ZnIn2S4 (I41/amd) by PBE0@PBE -> calculated widest gap near the Fermi level 3.090 eV, calculated gap between filled and empty levels 3.090 eV; vs observed: ZnIn2S4 (hexagonal, P63mc): band gap = 2.4 eV (powder, UV-vis diffuse reflectance)
rock-salt ZnO (Fm-3m) by r²SCAN -> calculated widest gap near the Fermi level 1.601 eV, calculated gap between filled and empty levels 1.601 eV; vs observed: ZnO (hexagonal): band gap = 3.2 eV (300 K, direct)
galena (PbS), neutral sulfur interstitial, 32-atom cell by PBEsol -> calculated widest gap near the Fermi level 0.335 eV, calculated gap between filled and empty levels 0.335 eV; vs observed: undoped PbS (Fm-3m): band gap = 0.4 eV (298 K)
ScGaAl6N8 (C2/m) by PBE -> calculated widest gap near the Fermi level 2.655 eV, calculated gap between filled and empty levels 2.655 eV
BaAgAs (P63/mmc), neutral Ag vacancy, 24-atom cell by r²SCAN -> calculated widest gap near the Fermi level 0.405 eV, calculated gap between filled and empty levels 0.000 eV
InGaZnO4 (R3m) by HSE06@PBE -> calculated widest gap near the Fermi level 3.068 eV, calculated gap between filled and empty levels 3.068 eV; vs observed: InGaZnO4 (phase not stated): band gap = 3.4 eV
corderoite (Hg3S2Cl2) (I2_13) by r²SCAN -> calculated widest gap near the Fermi level 2.445 eV, calculated gap between filled and empty levels 2.445 eV; vs observed: band gap = 2.56 eV (indirect)
monoclinic HfO2 (P2_1/c), bismuth dopant on a hafnium site, 1 in 8 by RPBE -> calculated widest gap near the Fermi level 3.287 eV, calculated gap between filled and empty levels 0.082 eV; vs observed: undoped HfO2 (P21/c): band gap = 5.9 eV
Bi3Te2Se (P3m1), sulfur dopant on a selenium site (3-fold site), 25% S by HSE06 -> calculated widest gap near the Fermi level 0.363 eV, calculated gap between filled and empty levels 0.363 eV
PbF2 (Fm-3m) by PBE0@PBE -> calculated widest gap near the Fermi level 6.450 eV, calculated gap between filled and empty levels 6.450 eV; vs observed: band gap = 5.84 eV (298 K, reflectance)
KSn2AsBr2 (P-6m2), neutral arsenic on the bromine site, 24-atom cell by HSE06 -> calculated widest gap near the Fermi level 0.240 eV
ordered Mg0.6Zn0.4O (R-3m), bismuth dopant on a zinc site, 1 in 14 by vdW-DF -> calculated widest gap near the Fermi level 2.476 eV, calculated gap between filled and empty levels 0.000 eV
In2GaAlO6 (Cm) by PBEsol -> calculated widest gap near the Fermi level 1.537 eV, calculated gap between filled and empty levels 1.537 eV
MgZnO2 (P3m1), neutral Zn vacancy (site 1 of 2), 32-atom cell by PBEsol (remark: doubtful: the moment doesn't fit the electron count, so bands are partly filled on this k-mesh) -> calculated widest gap near the Fermi level 1.745 eV, calculated gap between filled and empty levels 0.000 eV; vs observed: Mg0.5Zn0.5O (alloy): band gap = 4.5 eV (film, metastable solid solution)
InGa4AlN6 (Cm), neutral N interstitial, 36-atom cell by PBEsol+D3 -> calculated widest gap near the Fermi level 0.261 eV, calculated gap between filled and empty levels 0.000 eV
In2GaAl3N6 (Cm), oxygen dopant on a nitrogen site (next to 3 Al and 1 In), 1 in 18 by r²SCAN+D4 -> calculated widest gap near the Fermi level 1.664 eV, calculated gap between filled and empty levels 0.000 eV
WO3 (P2_1/c), nitrogen dopant on an oxygen site (site 2 of 3), 8.33% N by PBEsol -> calculated widest gap near the Fermi level 0.365 eV, calculated gap between filled and empty levels 0.000 eV; vs observed: undoped WO3 (monoclinic, P21/c): band gap = 2.8 eV
ordered Cd0.8Zn0.2S0.6Se0.4 (R3m) by PBEsol+U -> calculated widest gap near the Fermi level 0.498 eV, calculated gap between filled and empty levels 0.498 eV
ordered Ga0.2Al0.8P (Cm) by PBE0 -> calculated widest gap near the Fermi level 2.976 eV, calculated gap between filled and empty levels 2.976 eV
ordered In0.5Al0.5Sb (I-42d), tin dopant on an antimony site, 1 in 16 by PBEsol -> calculated widest gap near the Fermi level 0.459 eV, calculated gap between filled and empty levels 0.000 eV
LaYO3 (P3m1), neutral yttrium on the lanthanum site, 30-atom cell by PBE -> calculated widest gap near the Fermi level 4.000 eV, calculated gap between filled and empty levels 4.000 eV
NaLiNb2O6 (R3), neutral Na-on-Li antisite, 40-atom cell by LDA -> calculated widest gap near the Fermi level 4.035 eV, calculated gap between filled and empty levels 4.035 eV
hexagonal Ge2Sb2Te5 by rVV10 -> calculated widest gap near the Fermi level 0.357 eV, calculated gap between filled and empty levels 0.357 eV; vs observed: optical gap = 0.5 eV (hexagonal)
Sc2O2Se (I4/mmm), neutral selenium interstitial, 25-atom cell by HSE06+D3(BJ)-ATM -> calculated widest gap near the Fermi level 1.644 eV, calculated gap between filled and empty levels 1.644 eV